Simulation summary

Compound  Space group  Method  Result  expt.
SrPt5  P6/mmm, no. 191  HSE06  average volume per atom 18.6 A^3/atom  volume = 18.35 Å³/atom (diffraction)
NiAlGe  P4/nmm, no. 129  r2SCAN  phonon-limited basal-plane resistivity at 300 K 13.42 micro-ohm cm; ρ_c (phonon-limited, 300 K) 22.53 micro-ohm cm; electron-phonon coupling constant λ 0.346; electron mean free path (EMFP) at 300 K 8.604 nm  -